First-principles data

* Mg5ZnS6 in C2/m, -1% uniaxial strain along [100]: WC average volume per atom 17.4 Å3/atom
* NiCdO4 in Imma, at 9 GPa: LDA average volume per atom 11.6 Å3/atom
* In6AlP7 in I-4m2, tetragonal: PET-OMAD-S (machine-learned potential) average volume per atom 24.6 Å3/atom
* t-ZrO2, +2.4% uniaxial strain along [110]: rigid-ion Morse (force field) (remark: doubtful) average volume per atom 11.2 Å3/atom; vs measured: unstrained ZrO2 (P42/nmc): volume = 11.16 Å³/atom (diffraction)
* ordered K0.5Cs0.5Cl0.5I0.5 in P4/mmm, tetragonal, at 1 GPa: WC average volume per atom 42.3 Å3/atom
* Mg2SiO4 in Pbam: rigid-ion Morse (force field) average volume per atom 9.4 Å3/atom; vs measured: Mg2SiO4 (Pnma): volume = 10.34 Å³/atom (diffraction)
* ordered Zr0.25Ti1.75N in Amm2, orthorhombic, -2% uniaxial strain along [001]: r²SCAN average volume per atom 12.6 Å3/atom
* B32 LiAl, at 2.5 GPa: GGA-PBEsol average volume per atom 15.2 Å3/atom
* VGe2Sb in R3m: GGA-PBEsol average volume per atom 19.1 Å3/atom
* ordered Hf0.5Zr0.5N in P4/mmm, tetragonal: SevenNet-0 (machine-learned potential) average volume per atom 12.0 Å3/atom
* cubic K3Sb in Fm-3m, cubic, at 1 GPa: LDA average volume per atom 32.6 Å3/atom; vs measured: K3Sb (Fm-3m) at ambient pressure: volume = 38.29 Å³/atom (diffraction)
* Ta2O3Se in P3m1, trigonal: LDA average volume per atom 13.8 Å3/atom
* zinc-blende GaN in F-43m: optB88-vdW average volume per atom 11.9 Å3/atom; vs measured: GaN (P63mc): volume = 11.52 Å³/atom (diffraction)
* ordered Mg0.125Zn0.875Te in Pm, monoclinic, +2.4% uniaxial strain along [100]: PET-MAD-S 1.6 (machine-learned potential) average volume per atom 29.4 Å3/atom
* SnMgTe2 in P-6m2, hexagonal, at 2 GPa: LDA average volume per atom 35.1 Å3/atom
* spinel LiTi2O4: PET-OMat-S (machine-learned potential) average volume per atom 10.8 Å3/atom; vs measured: volume = 10.55 Å³/atom (diffraction)
* Ba2SnO4 in Pnma, orthorhombic, at 6 GPa: PET-OMat-S (machine-learned potential) average volume per atom 17.9 Å3/atom; vs measured: Ba2SnO4 (I4/mmm) at ambient pressure: volume = 16.17 Å³/atom (diffraction)
* goethite (HFeO2) in Pnma: GGA-PBE (remark: not the ground state) average volume per atom 8.7 Å3/atom; vs measured: volume = 8.55 Å³/atom (298 K, diffraction)
* Ge3SeTe2 in C2/m, monoclinic, at 4 GPa: PET-OMat-S (machine-learned potential) average volume per atom 23.9 Å3/atom
* TaWN2 in Pmm2, orthorhombic: GGA-PBEsol average volume per atom 10.3 Å3/atom
* SrSi2 in P6/mmm: PBE+D3(BJ) average volume per atom 22.1 Å3/atom; vs measured: SrSi2 (P4132): volume = 23.26 Å³/atom (diffraction)
* Nb3ZrCN3 in Pm, +1.2% biaxial strain in the (001) plane: CHGNet 0.3.0 (machine-learned potential) average volume per atom 11.5 Å3/atom
* MnS in Cmc21: SevenNet-0 (machine-learned potential) (remark: doubtful) average volume per atom 22.6 Å3/atom; vs measured: MnS (F-43m): volume = 21.95 Å³/atom (diffraction)
* ScIn2AlO6 in R3: GGA-PBE average volume per atom 11.7 Å3/atom